First-principles data

Within r²SCAN, trigonal BaGa2H2 in P-3m1 is found to have a lattice constant a of 4.514 Å and a cell length c of 4.957 Å. Experimentally, it has a = 4.529, c = 4.899 Å (diffraction).
A (110)-oriented surface of bcc elemental iron (16.0 Å film) was studied in GGA-PBE, where its magnetic moment per atom equals 2.3 μB/atom.